CaO2 [I4/mmm] / evGW0 from r2SCAN / least direct gap by evGW0 7.03 eV
Ga4Sb2SeSn [I-42m, #121] / evGW0 from r2SCAN / least direct gap by evGW0 0.56 eV
Cd4HgTe5 [R3m, #160] / evGW0 from r2SCAN / least direct gap by evGW0 1.09 eV; vs observed: Cd4HgTe5 (alloy, F-43m): band gap 1.05 eV (300 K, optical transmission)